Computed values

compound & symmetry & system & experimental value & functional & remark & calculated E_gap [eV] \\
\hline
TeO2 & Aea2 & - & TeO2 (amorphous): optical gap = 3.79 eV (bulk glass) & r2SCAN+D3(BJ) & - & 0.0 \\
In4AsPSb2 & I-4 & sheared by +2.25% between the [001] and [110] axes & - & LDA & - & 0.0 \\
Na5AuCl4 & C2/m & - & - & HSE06 & - & 3.2 \\
Pb5Se3Te2 & C2/m & under 1.5 GPa & - & vdW-DF-C09 & - & 0.5 \\
C10H10F6IN2P & C2/m & -1.5% (100) biaxial strain & - & CAM-B3LYP & - & 7.8 \\
CO2 & P42/mnm & started as P41212 & - & HISS & - & 9.5 \\
VNi7 & Fm-3m & - & - & PBEsol+DMFT & - & 0.0 \\
Ti3Fe4Sn & P4/mmm & - & - & SCAN & - & 0.0 \\
half-Heusler TiNiGe & F-43m & ε_[111] = +1.6%, uniaxial & - & r²SCAN & - & 0.7 \\
Fe8Al3 & R-3m & ferromagnetic order & - & PBEsol & - & 0.0 \\
La9Ni2Sn3 & P-3m1 & - & - & r²SCAN & - & 0.0 \\
iron trigallide (FeGa3) & P42/mnm & ε_[100] = -0.75%, uniaxial & - & HSE06 & - & 1.0 \\
NbMnAl & P63/mmc & in the NbMnGa lattice & - & HSE06 & - & 0.0 \\
Cu2Sb-type manganese aluminum germanide & P4/nmm & -1.5% (001) biaxial strain & unstrained MnAlGe (P4/nmm): band gap = 0 eV (metallic, no gap) & HSE06 & - & 0.0 \\
IrCo2GeSi2 & Amm2 & - & - & PBEsol & - & 0.0 \\
Al7PAs2Sb4 & R3m & under 6 GPa & - & GW (G0W0@PBEsol) & - & 1.0 \\
TiPt2S3Se3 & P3m1 & - & - & rev-vdW-DF2 & - & 0.0 \\
ScTaCo & P4/nbm & - & - & HSE06 & - & 0.0 \\
Ti3MoAl2 & Cmmm & - & - & r²SCAN & - & 0.0 \\
PtCuF4 & C2/m & in the PtAgF4 lattice & - & HSE06 & doubtful & 0.8 \\
BaGeSi & P213 & - & - & HSE06 & - & 0.4 \\
PuIn2 & Cmmm & - & - & HISS & not the ground state & 0.0 \\
copper germanium selenide (Cu2GeSe3) & Cm & - & Cu2GeSe3 (Imm2): band gap = 0.78 eV & HSE06 & - & 0.0 \\
Si5S6 & C2/m & +1.6% uniaxial strain along [100], other dimensions held & - & PBEsol & - & 0.0 \\
Au2CdGeS4 & Pmn21 & - & - & PBEsol & - & 0.8 \\
SrPbMo2O8 & I-4 & ε_[001] = +1.6%, uniaxial & - & GLLB-SC & - & 4.9 \\
B2 NiMn & - & -0.5% (001) biaxial strain & unstrained NiMn (L1_0, P4/mmm): band gap = 0 eV (a metal, no gap) & HSE06 & - & 0.0 \\
orthorhombic barium disilicide & - & -0.75% (010) biaxial strain & unstrained BaSi2 (Pnma): band gap = 1.3 eV & B1WC & - & 1.5 \\
Pt4In3Ga & I4/mmm & - & - & PBEsol & - & 0.0 \\
Nb3Ru & Pm-3n & +1% uniaxial strain along [111], other dimensions held & - & HSE06 & - & 0.0 \\
V2InC & P63/mmc & - & - & PBEsol+SOC & - & 0.0 \\
RbCrSe2O8 & P-3 & ↑↑↓ & - & PBEsol & - & 1.5 \\